Relaxed structures from a DFT study of interstitial Pt in CdSe (P63mc)

They can include metastable forms and reference structures, such as a clean host or a free molecule. Learned potentials proposed many of the starting structures, and made any amorphous part.

A periodic cell (Cd24PtSe24, charge +4), relaxed in r2SCAN+rVV10 with forces of up to 0.24 eV/Å left:
49
Lattice="8.6326 0 -7.0431 -4.3163 7.476 -7.0431 4.3163 7.476 7.0431" pbc="T T T"
Pt 4.34 7.489 -13.161
Se 4.469 4.856 -7.87
Se 1.978 8.676 -7.883
Se 6.539 8.938 -7.87
Cd -1.652 6.066 -7.158
Cd 8.556 3.035 -7.14
Cd 2.382 6.22 -7.09
Cd 6.386 6.449 -7.084
Cd 4.199 9.793 -7.087
Cd 6.078 13.387 -7.141
Cd 4.418 2.384 -6.874
Cd -0.12 9.968 -6.865
Cd 8.715 10.113 -6.869
Se 8.63 2.081 -4.658
Se -2.48 6.495 -4.66
Se 6.894 13.901 -4.657
Se 2.216 6.339 -4.472
Se 6.383 6.255 -4.466
Se 4.394 9.892 -4.467
Se 4.208 2.508 -4.267
Se 8.733 9.871 -4.262
Se 0.101 10.091 -4.261
Cd 0.382 4.839 -3.537
Cd 4.29 5.017 -3.472
Cd 8.59 5.392 -3.525
Cd 6.515 8.709 -3.46
Cd 4.005 12.226 -3.527
Cd 2.085 1.246 -3.354
Cd 6.338 1.304 -3.427
Cd 10.882 8.638 -3.362
Cd 2.224 8.758 -3.447
Cd -2.008 8.855 -3.415
Cd 8.714 12.314 -3.416
Cd 0.059 12.561 -3.356
Se 8.33 4.781 -1.012
Se -0.027 5.378 -1.028
Se 4.664 12.301 -1.02
Se 4.176 4.917 -0.849
Se 6.632 8.638 -0.838
Se 2.184 8.884 -0.828
Se 11.023 8.562 -0.65
Se 0.056 12.738 -0.655
Se 1.915 1.164 -0.645
Cd 6.301 6.182 0.009
Cd 2.203 6.404 0.014
Cd 4.468 9.843 0.015
Se 2.226 6.199 2.659
Se 6.484 6.303 2.661
Se 4.293 9.941 2.662

A periodic cell (Cd24PtSe24, charge +2), relaxed in r2SCAN+rVV10:
49
Lattice="8.6326 0 -7.0431 -4.3163 7.476 -7.0431 4.3163 7.476 7.0431" pbc="T T T"
Pt 4.365 7.565 -13.213
Cd 4.421 4.978 -10.501
Cd 6.512 8.888 -10.483
Se 4.368 4.76 -7.887
Se 2.11 8.657 -7.916
Se 6.435 8.692 -7.873
Cd 6.542 13.366 -7.263
Cd 2.315 6.186 -7.09
Cd 4.255 9.944 -7.11
Cd 6.308 6.245 -6.972
Cd -0.114 9.755 -7.024
Cd 8.687 9.693 -6.919
Cd 4.441 2.292 -6.842
Cd 8.667 2.932 -6.779
Se -2.464 6.553 -4.722
Se 6.943 14.036 -4.656
Se 2.218 6.304 -4.455
Se 4.417 9.97 -4.456
Se 6.415 6.337 -4.35
Se 0.075 9.909 -4.43
Se 8.773 9.965 -4.298
Se 4.258 2.504 -4.232
Se 8.694 2.821 -4.17
Cd 4.085 12.348 -3.561
Cd 6.541 1.445 -3.476
Cd 0.279 4.938 -3.464
Cd 2.251 8.761 -3.499
Cd 6.571 8.812 -3.457
Cd 2.048 1.299 -3.417
Cd 4.326 5.033 -3.449
Cd 8.609 5.301 -3.378
Se -0.006 12.049 -1.081
Se 4.461 12.456 -0.984
Se -0.057 5.224 -0.906
Se 2.282 8.708 -0.875
Se 4.231 4.82 -0.816
Se 8.516 5.005 -0.765
Se 6.589 8.678 -0.828
Se 1.881 1.132 -0.725
Se 11.066 8.632 -0.63
Cd 2.124 13.341 -0.304
Cd 4.438 9.966 -0.062
Cd 6.307 6.208 0.015
Cd 2.214 6.26 0.053
Se 4.294 10.061 2.596
Se 6.439 6.326 2.663
Se 2.18 6.358 2.697
Cd 4.279 4.937 3.343
Cd 2.296 8.775 3.728

A periodic cell (Cd24PtSe24, charge +2, atomic moments summing to 1.5 μB), relaxed in r2SCAN+rVV10:
49
Lattice="8.6326 0 -7.0431 -4.3163 7.476 -7.0431 4.3163 7.476 7.0431" pbc="T T T"
Se 2.16 8.721 -7.959
Se 4.297 4.961 -7.915
Se 6.434 8.693 -7.763
Cd 8.413 2.567 -7.231
Cd 6.435 6.164 -7.003
Cd 2.181 6.261 -7.044
Cd 8.632 9.933 -6.978
Cd 0.057 9.985 -7.031
Cd 4.252 9.989 -7.003
Cd 6.447 13.68 -7.014
Pt -2.978 8.254 -5.648
Se 8.622 2.434 -4.428
Se 4.279 2.516 -4.377
Se 6.514 6.167 -4.381
Se -2.226 6.267 -4.4
Se 2.22 6.299 -4.413
Se 0.158 10.028 -4.397
Se 4.386 9.977 -4.384
Se 8.618 9.971 -4.365
Se 6.447 13.697 -4.395
Cd 0.12 5.051 -3.56
Cd 6.388 1.202 -3.539
Cd 4.327 5 -3.497
Cd 8.716 5.05 -3.495
Cd 6.496 8.668 -3.508
Cd 10.745 8.701 -3.53
Cd 2.27 8.758 -3.464
Cd 4.325 12.442 -3.485
Cd 8.541 12.43 -3.493
Cd -1.844 8.895 -3.219
Se 2.179 1.246 -0.871
Se -0.018 5.031 -0.926
Se 4.309 4.971 -0.871
Se 8.622 4.961 -0.886
Se 6.432 8.688 -0.867
Se 10.668 8.667 -0.895
Se -0.101 12.382 -0.91
Se 2.129 8.708 -0.848
Se 4.359 12.427 -0.843
Cd 2.112 13.467 -0.157
Cd 2.17 6.218 -0.018
Cd 6.468 6.203 -0.006
Cd 4.291 9.919 0.011
Cd 8.55 9.957 0.012
Se 2.199 6.232 2.611
Se 6.515 6.236 2.651
Se 4.232 10.038 2.667
Cd 6.397 8.742 3.316
Cd 4.351 5.033 3.504

A periodic cell (Cd24PtSe24), relaxed in r2SCAN+rVV10 with forces of up to 0.16 eV/Å left:
49
Lattice="8.6326 0 -7.0431 -4.3163 7.476 -7.0431 4.3163 7.476 7.0431" pbc="T T T"
Cd 4.327 4.956 -10.508
Cd 2.19 8.631 -10.462
Se 4.261 4.988 -7.876
Se 6.427 8.729 -7.824
Se 2.07 8.765 -7.832
Cd 6.383 6.249 -6.965
Cd 2.096 6.26 -7.039
Cd 8.615 9.941 -7.022
Cd 4.248 9.97 -7.012
Cd 6.479 13.67 -6.983
Cd -2.247 6.249 -6.904
Cd -0.163 9.948 -6.847
Pt -2.829 9.019 -6.061
Se 4.404 2.459 -4.424
Se 2.24 6.207 -4.391
Se 4.353 9.972 -4.36
Se 8.61 9.961 -4.384
Se 6.478 13.654 -4.35
Se 8.641 2.434 -4.33
Se -2.142 6.197 -4.275
Se 6.523 6.191 -4.337
Se 0.114 9.957 -4.233
Cd 0.07 5.021 -3.553
Cd 4.365 4.924 -3.497
Cd 8.719 4.944 -3.523
Cd 2.263 8.67 -3.452
Cd 6.481 8.696 -3.484
Cd 0.074 12.468 -3.452
Cd -2.061 8.71 -3.384
Cd 4.318 12.446 -3.432
Se 2.402 1.04 -1.183
Se 10.606 8.628 -0.978
Se 4.322 4.901 -0.86
Se 8.647 4.969 -0.874
Se -0.059 5.149 -0.925
Se 2.135 8.669 -0.819
Se 6.415 8.681 -0.842
Se -0.013 12.432 -0.823
Se 4.249 12.465 -0.802
Cd -0.294 2.634 -0.51
Cd 2.198 6.16 0.004
Cd 6.467 6.164 -0.02
Cd 4.27 9.97 -0.014
Cd 8.556 9.973 -0.011
Se 2.229 6.166 2.635
Se 6.513 6.2 2.622
Se 4.248 9.993 2.645
Cd 6.461 8.759 3.19
Cd 2.106 8.652 3.435

A periodic cell (Cd24PtSe24, charge +1, atomic moments summing to 0.8 μB), relaxed in r2SCAN+rVV10:
49
Lattice="8.6326 0 -7.0431 -4.3163 7.476 -7.0431 4.3163 7.476 7.0431" pbc="T T T"
Cd 4.322 4.948 -10.514
Cd 2.159 8.607 -10.503
Se 4.257 4.988 -7.886
Se 2.068 8.753 -7.877
Se 6.401 8.742 -7.809
Cd 8.247 2.676 -7.51
Cd 6.375 6.245 -6.981
Cd 2.106 6.257 -7.04
Cd 8.61 9.94 -7.014
Cd 4.216 9.981 -6.987
Cd 6.449 13.636 -6.994
Cd -2.252 6.196 -6.901
Cd -0.087 9.984 -6.861
Se 4.425 2.483 -4.441
Se 2.245 6.228 -4.398
Se 6.517 6.193 -4.356
Se 4.358 9.971 -4.357
Se 8.609 9.959 -4.382
Se 6.481 13.643 -4.367
Se 8.669 2.422 -4.343
Se -2.131 6.184 -4.275
Se 0.117 9.954 -4.24
Cd 0.099 5.017 -3.553
Cd 4.359 4.942 -3.503
Cd 8.707 4.981 -3.54
Cd 6.486 8.687 -3.483
Cd 2.279 8.674 -3.429
Cd 4.332 12.437 -3.424
Cd 0.067 12.473 -3.45
Cd -2.014 8.67 -3.338
Se 2.353 1.067 -1.149
Se 10.598 8.605 -0.96
Se 4.311 4.913 -0.871
Se 8.621 4.951 -0.903
Se -0.048 5.161 -0.912
Se 2.133 8.683 -0.803
Se 6.394 8.685 -0.837
Se -0.027 12.43 -0.825
Se 4.252 12.467 -0.792
Cd 2.208 6.179 0.015
Cd 6.462 6.171 -0.032
Cd 4.265 9.974 0.029
Cd 8.541 9.971 -0.033
Pt 1.52 1.587 0.999
Se 2.231 6.168 2.64
Se 6.522 6.171 2.616
Se 4.282 9.978 2.7
Cd 6.512 8.723 3.114
Cd 2.105 8.656 3.436

A periodic cell (Cd24PtSe24, charge +3, atomic moments summing to 0.8 μB), relaxed in r2SCAN+rVV10 with forces of up to 0.13 eV/Å left:
49
Lattice="8.6326 0 -7.0431 -4.3163 7.476 -7.0431 4.3163 7.476 7.0431" pbc="T T T"
Pt 4.333 7.668 -13.117
Cd 4.375 4.933 -10.507
Se 4.394 4.817 -7.902
Se 2.069 8.691 -7.868
Se 6.48 8.802 -7.836
Cd 6.368 13.426 -7.245
Cd 2.338 6.214 -7.091
Cd 4.24 9.921 -7.055
Cd 8.624 3.016 -7.048
Cd 6.32 6.329 -7.014
Cd -0.116 9.872 -6.956
Cd 4.409 2.361 -6.861
Se -2.513 6.584 -4.673
Se 6.899 14.022 -4.674
Se 2.218 6.303 -4.464
Se 8.651 2.471 -4.419
Se 6.439 6.253 -4.399
Se 4.434 9.91 -4.426
Se 0.107 9.97 -4.358
Se 4.21 2.511 -4.252
Se 8.753 9.94 -4.291
Cd 8.605 5.078 -3.584
Cd 0.369 4.838 -3.479
Cd 4.315 5.029 -3.464
Cd 2.257 8.735 -3.469
Cd 6.588 8.719 -3.456
Cd 3.996 12.238 -3.476
Cd 2.061 1.239 -3.398
Cd 6.393 1.384 -3.41
Cd -2.034 8.89 -3.378
Cd 10.864 8.673 -3.35
Se 8.489 4.896 -0.958
Se -0.029 5.358 -0.969
Se 0.039 12.343 -0.919
Se 4.524 12.402 -0.944
Se 4.247 4.876 -0.835
Se 6.603 8.666 -0.832
Se 2.246 8.777 -0.85
Se 1.905 1.18 -0.692
Se 11.029 8.649 -0.646
Cd 2.319 13.458 -0.189
Cd 6.377 6.183 -0.025
Cd 4.451 9.914 -0.011
Cd 2.255 6.324 0.053
Cd 0.077 9.888 0.124
Se 6.483 6.29 2.632
Se 4.276 9.963 2.643
Se 2.18 6.236 2.687
Cd 4.34 4.982 3.474

A periodic cell (Cd24PtSe24, charge +2), relaxed in r2SCAN+rVV10:
49
Lattice="8.6326 0 -7.0431 -4.3163 7.476 -7.0431 4.3163 7.476 7.0431" pbc="T T T"
Cd 6.059 8.92 -10.342
Se 4.384 4.958 -7.941
Se 2.137 8.714 -7.921
Se 6.42 8.723 -7.796
Cd 2.176 6.202 -7.209
Cd -2.129 6.259 -7.09
Cd 8.598 2.428 -7.032
Cd 6.466 6.225 -6.979
Cd -0.059 9.845 -7.024
Cd 8.627 9.911 -7.039
Cd 4.245 9.976 -7.004
Cd 6.481 13.674 -7.05
Se 2.4 6.072 -4.53
Se 4.261 2.481 -4.432
Se 8.401 2.622 -4.417
Se -2.005 6.537 -4.425
Pt 0.376 7.225 -4.434
Se -0.188 9.649 -4.366
Se 8.712 9.934 -4.401
Se 4.364 10.007 -4.375
Se 6.601 13.712 -4.407
Se 6.429 6.298 -4.347
Cd 6.377 1.226 -3.505
Cd 8.577 5.067 -3.458
Cd 6.52 8.776 -3.47
Cd 8.632 12.356 -3.481
Cd 4.414 12.497 -3.526
Cd -0.1 4.757 -3.32
Cd 4.542 4.816 -3.3
Cd 2.309 8.872 -3.336
Se 2.1 1.243 -0.93
Se 10.781 8.669 -0.883
Se 4.311 12.445 -0.897
Se -0.017 4.955 -0.757
Se 8.637 4.971 -0.839
Se 2.185 8.684 -0.764
Se 6.476 8.712 -0.847
Se 0.035 12.41 -0.805
Se 4.348 4.899 -0.721
Cd 2.178 6.174 0.001
Cd 6.502 6.233 0.019
Cd 8.65 9.941 -0.033
Cd 4.348 9.984 0.003
Se 2.174 6.107 2.649
Se 4.283 9.912 2.635
Se 6.515 6.166 2.656
Cd 2.178 8.596 3.536
Cd 6.454 8.682 3.488
Cd 4.359 5.106 3.649

A periodic cell (Cd24PtSe24, charge +1, atomic moments summing to 0.8 μB), relaxed in r2SCAN+rVV10 with forces of up to 0.15 eV/Å left:
49
Lattice="8.6326 0 -7.0431 -4.3163 7.476 -7.0431 4.3163 7.476 7.0431" pbc="T T T"
Cd 4.335 5.043 -10.579
Cd 6.405 8.734 -10.553
Se 4.318 5.065 -7.947
Se 2.116 8.715 -7.941
Se 6.452 8.753 -7.907
Cd 4.486 2.592 -7.167
Cd 4.267 9.967 -7.072
Cd 8.598 2.555 -6.996
Cd -2.196 6.215 -6.991
Cd 2.139 6.224 -7.026
Cd 6.465 6.277 -7.025
Cd 0.012 9.968 -6.994
Cd 8.608 9.99 -7.049
Se 8.555 2.52 -4.364
Se 4.169 2.566 -4.373
Se -2.126 6.242 -4.366
Se 6.465 6.233 -4.38
Se 2.17 6.31 -4.399
Se -0.044 9.945 -4.364
Se 4.312 9.97 -4.419
Se 8.754 10.018 -4.403
Se 6.47 13.718 -4.408
Cd 6.543 8.783 -3.782
Cd 6.394 1.241 -3.539
Cd 8.625 5.014 -3.488
Cd 0.06 5.081 -3.47
Cd 4.274 5.068 -3.472
Cd 2.148 8.776 -3.502
Cd -0.033 12.406 -3.466
Cd 4.365 12.434 -3.513
Se 6.457 8.564 -1.039
Se 8.607 4.986 -0.858
Se 2.112 8.698 -0.864
Se 10.844 8.712 -0.922
Se 4.284 12.523 -0.886
Se -0.02 5.02 -0.843
Se 4.291 4.966 -0.846
Se -0.028 12.478 -0.841
Se 2.127 1.255 -0.723
Cd 4.154 10.056 -0.07
Cd 2.153 6.206 0.037
Cd 10.748 6.227 0.002
Cd 6.443 6.169 0.076
Pt 6.492 9.471 1.167
Se 6.464 6.1 2.707
Se 2.17 6.217 2.668
Se 4.476 10.055 2.687
Cd 2.265 8.703 3.47
Cd 6.487 8.476 3.777

A periodic cell (Cd24PtSe24, charge +1, atomic moments summing to 0.8 μB), relaxed in r2SCAN+rVV10:
49
Lattice="8.6326 0 -7.0431 -4.3163 7.476 -7.0431 4.3163 7.476 7.0431" pbc="T T T"
Cd 4.363 5.029 -10.597
Cd 6.422 8.72 -10.596
Se 4.287 4.991 -7.963
Se 2.102 8.736 -7.974
Se 6.439 8.752 -7.957
Cd 6.429 6.259 -7.162
Cd 2.147 6.259 -7.121
Cd 4.257 9.908 -7.06
Cd 4.329 2.536 -7.04
Cd -0.028 9.932 -7.011
Cd 8.565 9.987 -7.04
Se 6.655 6.154 -4.512
Se 2.17 6.389 -4.47
Se 4.293 2.469 -4.405
Se 8.593 2.495 -4.429
Se -2.087 6.236 -4.41
Pt 4.582 7.315 -4.386
Se 4.19 9.895 -4.413
Se -0.096 10.039 -4.384
Se 8.664 10.01 -4.402
Se 6.469 13.67 -4.399
Cd 6.459 1.221 -3.561
Cd 0.038 4.979 -3.488
Cd 4.315 12.484 -3.471
Cd 4.27 4.827 -3.37
Cd 8.792 4.881 -3.369
Cd 1.958 8.815 -3.359
Cd 6.587 8.864 -3.392
Se 2.137 1.239 -0.869
Se -0.003 4.999 -0.882
Se 10.772 8.732 -0.859
Se 4.303 12.441 -0.856
Se -0.02 12.473 -0.855
Se 4.279 4.968 -0.779
Se 8.611 4.964 -0.78
Se 2.119 8.735 -0.771
Se 6.482 8.738 -0.793
Cd -0.012 2.504 -0.032
Cd 2.117 6.231 0.047
Cd 6.446 6.234 0.011
Cd 10.78 6.246 0.005
Cd 4.305 9.965 0.029
Cd 2.144 13.705 -0.008
Se 6.473 6.196 2.653
Se 2.136 6.287 2.685
Se 4.358 9.991 2.666
Cd 6.473 8.673 3.542
Cd 4.289 5.038 3.556
Cd 2.185 8.778 3.551

A periodic cell (Cd24PtSe24), relaxed in r2SCAN+rVV10 with forces of up to 0.19 eV/Å left:
49
Lattice="8.6326 0 -7.0431 -4.3163 7.476 -7.0431 4.3163 7.476 7.0431" pbc="T T T"
Pt 4.829 7.761 -11.412
Cd 2.181 8.581 -10.56
Cd 4.201 5.095 -10.496
Se 4.292 4.971 -7.874
Se 2.133 8.687 -7.93
Se 6.542 8.747 -7.822
Cd 6.457 6.225 -7.052
Cd 4.292 9.918 -7.081
Cd 2.114 6.204 -7.048
Cd 8.668 10.012 -6.933
Se -2.175 5.973 -4.584
Se 8.447 2.598 -4.546
Se 0.199 10.062 -4.49
Se 6.319 13.609 -4.482
Se 4.358 2.447 -4.404
Se 2.162 6.21 -4.405
Se 6.478 6.215 -4.408
Se 4.333 9.917 -4.434
Se 8.611 10.04 -4.324
Cd 4.332 4.939 -3.564
Cd 0.043 4.99 -3.458
Cd 8.639 5.042 -3.451
Cd 2.227 8.682 -3.498
Cd 6.496 8.705 -3.535
Cd 4.201 12.38 -3.543
Cd -1.766 8.919 -3.36
Se 2.152 1.247 -0.972
Se 10.736 8.687 -0.954
Se -0.049 12.427 -0.956
Se -0.031 4.952 -0.862
Se 4.283 4.98 -0.918
Se 8.6 4.951 -0.853
Se 2.134 8.723 -0.868
Se 6.458 8.715 -0.89
Se 4.287 12.448 -0.918
Cd -0.039 2.394 -0.102
Cd 4.288 2.481 -0.085
Cd 10.788 6.223 -0.056
Cd 2.09 13.714 -0.143
Cd 2.126 6.22 -0.04
Cd 6.43 6.221 -0.038
Cd 8.621 9.942 0.011
Cd 4.306 9.968 -0.03
Se 2.122 6.251 2.601
Se 6.451 6.258 2.598
Se 4.3 10.001 2.609
Cd 6.469 8.758 3.437
Cd 4.294 5.055 3.464
Cd 2.143 8.755 3.457

A periodic cell (Cd24PtSe24), relaxed in r2SCAN+rVV10:
49
Lattice="8.6326 0 -7.0431 -4.3163 7.476 -7.0431 4.3163 7.476 7.0431" pbc="T T T"
Cd 2.179 8.698 -10.596
Cd 4.345 5.043 -10.525
Se 6.412 8.696 -7.998
Se 4.253 4.953 -7.923
Se 2.115 8.735 -7.949
Cd 2.095 6.24 -7.107
Cd 6.428 6.219 -7.114
Cd 4.288 9.954 -7.066
Cd 8.683 2.562 -6.921
Se 8.487 10.076 -4.557
Se 6.289 6.154 -4.491
Se 2.134 6.266 -4.471
Se 4.351 2.476 -4.435
Se -2.183 6.282 -4.444
Pt 9.226 7.75 -4.444
Se 4.365 9.941 -4.433
Se -0.004 10.019 -4.441
Se 6.491 13.689 -4.42
Se 8.6 2.581 -4.315
Cd -0.016 5.074 -3.581
Cd 6.519 8.607 -3.554
Cd -2.171 8.79 -3.588
Cd 2.167 8.762 -3.648
Cd 4.342 12.421 -3.578
Cd 2.246 1.242 -3.5
Cd 4.192 4.932 -3.516
Cd 8.489 5.121 -3.465
Cd 0.127 12.477 -3.468
Se -0.07 4.969 -0.955
Se 2.145 8.764 -1.006
Se 2.128 1.261 -0.87
Se 4.211 5.022 -0.9
Se 6.448 8.703 -0.919
Se -0.045 12.464 -0.873
Se 4.265 12.463 -0.932
Se 8.568 4.989 -0.843
Se 10.853 8.761 -0.742
Cd 2.01 6.325 -0.072
Cd -0.046 9.912 -0.125
Cd 4.288 9.964 -0.09
Cd 4.292 2.536 -0.04
Cd 6.381 6.221 -0.035
Cd 10.738 6.222 -0.022
Cd 8.592 9.931 -0.034
Cd 2.121 13.707 -0.039
Se 2.17 5.904 2.502
Se 6.518 6.255 2.613
Se 4.516 10.076 2.551
Cd 2.595 8.89 3.735

A periodic cell (Cd24PtSe24, charge +2), relaxed in r2SCAN+rVV10:
49
Lattice="8.6326 0 -7.0431 -4.3163 7.476 -7.0431 4.3163 7.476 7.0431" pbc="T T T"
Cd 4.388 5.044 -10.582
Cd 6.374 8.727 -10.566
Se 4.303 4.993 -7.954
Se 2.085 8.736 -8
Se 6.446 8.745 -7.937
Cd 6.478 6.235 -7.219
Cd 4.331 2.529 -7.06
Cd 2.179 6.279 -7.107
Cd 4.239 9.867 -7.058
Cd -0.039 9.925 -7.041
Cd 8.555 10.001 -7.015
Se 6.687 6.096 -4.54
Pt 4.668 7.255 -4.453
Se 4.267 2.467 -4.427
Se 8.568 2.502 -4.443
Se -2.054 6.259 -4.417
Se 2.284 6.574 -4.442
Se 4.117 9.681 -4.396
Se 8.674 10.029 -4.387
Se -0.229 10.12 -4.427
Se 6.494 13.663 -4.411
Cd 6.436 1.227 -3.583
Cd -0.023 4.919 -3.479
Cd 6.61 8.898 -3.368
Cd 4.334 12.615 -3.413
Cd 4.161 4.788 -3.341
Cd 8.838 4.843 -3.323
Cd 1.751 8.964 -3.291
Se 2.14 1.22 -0.895
Se 0.056 4.988 -0.898
Se 10.781 8.735 -0.853
Se -0.001 12.471 -0.855
Se 4.287 4.973 -0.778
Se 2.103 8.746 -0.75
Se 6.484 8.716 -0.792
Se 4.338 12.437 -0.824
Se 8.645 4.925 -0.743
Cd 0.008 2.492 -0.044
Cd 6.476 6.208 -0.028
Cd 10.804 6.248 -0.008
Cd 4.306 9.945 0.007
Cd 2.156 13.702 -0.017
Cd 2.148 6.244 0.06
Se 6.47 6.139 2.623
Se 4.387 9.972 2.641
Se 2.098 6.328 2.691
Cd 6.485 8.623 3.524
Cd 4.248 5.093 3.569
Cd 2.199 8.806 3.568

A periodic cell (Cd24PtSe24), relaxed in r2SCAN+rVV10 with forces of up to 0.15 eV/Å left:
49
Lattice="8.6326 0 -7.0431 -4.3163 7.476 -7.0431 4.3163 7.476 7.0431" pbc="T T T"
Cd 4.296 5.064 -10.58
Se 4.261 4.947 -7.956
Se 2.1 8.683 -7.956
Se 6.455 8.714 -7.98
Cd 8.61 2.479 -7.05
Cd 2.14 6.215 -7.064
Cd 6.414 6.222 -7.144
Cd 4.277 9.856 -7.072
Cd 8.586 9.954 -7.094
Cd -0.02 9.936 -7.009
Cd 4.352 2.534 -6.891
Se 6.489 6.037 -4.529
Se 4.099 10.123 -4.477
Se 8.825 10.074 -4.455
Se 8.606 2.53 -4.41
Se 2.002 6.136 -4.446
Se -2.185 6.271 -4.41
Pt 4.804 7.793 -4.361
Se 0.024 9.934 -4.377
Se 6.443 13.741 -4.408
Se 4.294 2.583 -4.282
Cd -2.176 8.77 -3.574
Cd 2.174 1.244 -3.507
Cd 6.455 1.29 -3.545
Cd -0.116 4.914 -3.52
Cd 2.153 8.591 -3.481
Cd 0.006 12.424 -3.533
Cd 8.673 4.978 -3.42
Cd 4.227 5.116 -3.429
Cd 4.326 12.561 -3.402
Cd 6.86 8.931 -3.315
Se 2.134 1.232 -0.861
Se -0.032 4.961 -0.891
Se -0.049 12.453 -0.886
Se 8.587 4.932 -0.823
Se 4.284 4.968 -0.805
Se 2.117 8.684 -0.85
Se 10.751 8.711 -0.836
Se 4.27 12.418 -0.806
Se 6.541 8.732 -0.73
Cd 2.105 6.199 0.025
Cd 6.45 6.204 0.034
Cd 10.739 6.204 -0.008
Cd 4.288 9.9 -0.01
Cd 2.1 13.694 -0.003
Se 4.327 9.924 2.638
Se 2.151 6.214 2.67
Se 6.47 6.23 2.677
Cd 2.221 8.685 3.574

A periodic cell (Cd24PtSe24, charge +2), relaxed in r2SCAN+rVV10:
49
Lattice="8.6326 0 -7.0431 -4.3163 7.476 -7.0431 4.3163 7.476 7.0431" pbc="T T T"
Cd 4.4 5.055 -10.592
Cd 6.385 8.722 -10.565
Se 4.302 4.995 -7.965
Se 2.079 8.739 -8.007
Se 6.442 8.746 -7.94
Cd 6.487 6.23 -7.251
Cd 4.335 2.526 -7.08
Cd 2.187 6.286 -7.098
Cd 4.231 9.87 -7.061
Cd 8.558 10 -7.031
Se 6.701 6.095 -4.567
Se 8.579 2.496 -4.454
Pt 4.683 7.267 -4.461
Se -0.248 10.14 -4.453
Se 4.281 2.468 -4.445
Se -2.037 6.259 -4.433
Se 2.302 6.594 -4.441
Se 4.142 9.688 -4.4
Se 8.693 10.043 -4.404
Se 6.51 13.669 -4.433
Cd 6.446 1.228 -3.589
Cd -0.004 4.909 -3.504
Cd 4.204 4.79 -3.362
Cd 8.855 4.844 -3.35
Cd 6.678 8.835 -3.377
Cd 4.368 12.597 -3.422
Cd 1.755 9.008 -3.341
Se 2.135 1.217 -0.919
Se 0.064 4.98 -0.921
Se 10.785 8.735 -0.88
Se 0.007 12.47 -0.875
Se 8.657 4.921 -0.769
Se 4.296 4.983 -0.797
Se 6.493 8.704 -0.804
Se 2.096 8.751 -0.794
Se 4.352 12.443 -0.832
Cd 0.007 2.486 -0.051
Cd 4.262 2.458 -0.024
Cd 6.493 6.196 -0.026
Cd 10.812 6.249 -0.031
Cd 2.15 6.253 0.026
Cd 4.302 9.939 -0.042
Cd 2.163 13.7 -0.034
Se 6.496 6.127 2.62
Se 4.411 9.971 2.599
Se 2.105 6.342 2.659
Cd 4.253 5.111 3.548
Cd 6.498 8.619 3.499
Cd 2.224 8.822 3.54

A periodic cell (Cd24PtSe24, charge +1, atomic moments summing to 0.8 μB), relaxed in r2SCAN+rVV10 with forces of up to 0.11 eV/Å left:
49
Lattice="8.6326 0 -7.0431 -4.3163 7.476 -7.0431 4.3163 7.476 7.0431" pbc="T T T"
Cd 4.347 5.024 -10.595
Cd 2.215 8.715 -10.501
Cd 6.446 8.711 -10.523
Se 4.324 4.976 -7.94
Se 2.286 8.66 -7.865
Se 6.52 8.748 -7.892
Cd -2.109 6.291 -7.061
Cd 8.572 2.571 -6.995
Cd 2.168 6.165 -7.039
Cd 6.431 6.267 -7.026
Cd 4.393 9.967 -6.984
Cd 6.457 13.713 -7.016
Cd 0.234 9.843 -6.781
Se 4.43 2.423 -4.57
Se 8.644 2.51 -4.369
Se -2.132 6.264 -4.423
Se 2.116 6.296 -4.411
Se 6.525 6.27 -4.385
Se 4.3 10.004 -4.359
Se 8.61 10.002 -4.38
Se 6.491 13.727 -4.383
Se -0.006 9.995 -4.237
Cd 4.324 5.186 -3.6
Cd 0.014 5.006 -3.503
Cd 8.649 4.978 -3.477
Cd 2.178 8.747 -3.453
Cd 6.457 8.766 -3.519
Cd 10.753 8.755 -3.507
Cd 4.344 12.498 -3.524
Pt 3.657 2.857 -2.349
Se -0.075 5.015 -0.877
Se 6.369 8.638 -0.873
Se 10.799 8.717 -0.863
Se 4.311 12.474 -0.891
Se 2.156 1.4 -0.837
Se 4.161 4.897 -0.824
Se 8.63 4.966 -0.846
Se 2.136 8.695 -0.83
Se 0.021 12.532 -0.835
Cd 8.555 9.922 -0.269
Cd 6.437 6.129 -0.041
Cd 0.028 10.025 0.018
Cd 4.263 9.989 -0.016
Cd 2.04 6.225 0.075
Se 6.458 6.182 2.608
Se 4.238 10.02 2.618
Se 2.14 6.262 2.698
Cd 6.274 8.622 3.424
Cd 4.287 5.037 3.578

A periodic cell (Cd24PtSe24, charge +1, atomic moments summing to 0.8 μB), relaxed in r2SCAN+rVV10:
49
Lattice="8.6326 0 -7.0431 -4.3163 7.476 -7.0431 4.3163 7.476 7.0431" pbc="T T T"
Cd 6.442 8.756 -10.597
Se 4.281 4.981 -7.952
Se 2.109 8.684 -7.955
Se 6.472 8.73 -7.956
Cd 6.432 6.242 -7.075
Cd 4.288 9.937 -7.127
Cd 4.368 2.518 -7.02
Cd 2.214 6.244 -6.987
Cd 8.527 10.087 -7.041
Se -0.075 10.028 -4.47
Se 4.287 9.968 -4.484
Se 4.293 2.509 -4.393
Se 8.597 2.508 -4.413
Se -2.21 6.248 -4.368
Se 2.11 6.225 -4.393
Se 6.436 6.252 -4.436
Se 8.588 10 -4.421
Se 6.416 13.72 -4.431
Cd 2.09 8.774 -3.721
Cd 4.225 12.461 -3.681
Cd 6.453 1.248 -3.558
Cd 4.3 5.006 -3.561
Cd 8.578 4.996 -3.562
Cd 6.432 8.74 -3.596
Cd 8.563 12.483 -3.553
Cd -0.055 5.023 -3.508
Cd 10.739 8.775 -3.549
Cd 2.209 1.224 -3.432
Se 1.953 8.608 -1.06
Se 6.608 8.654 -0.953
Se 4.285 12.571 -1.019
Se -0.032 5.006 -0.872
Se 4.268 5.001 -0.921
Se 8.595 4.953 -0.923
Se 10.802 8.782 -0.913
Se -0.14 12.566 -0.928
Se 2.144 1.207 -0.819
Pt 2.55 10.893 -0.831
Cd 4.297 2.505 -0.059
Cd 0.008 2.513 -0.006
Cd 6.449 6.168 -0.038
Cd 10.647 6.325 -0.012
Cd 2.133 6.134 0.085
Cd 2.058 13.678 0.058
Cd 4.704 9.829 0.252
Se 6.403 6.276 2.588
Se 2.108 6.278 2.676
Se 4.356 9.968 2.797
Cd 4.283 5.013 3.479
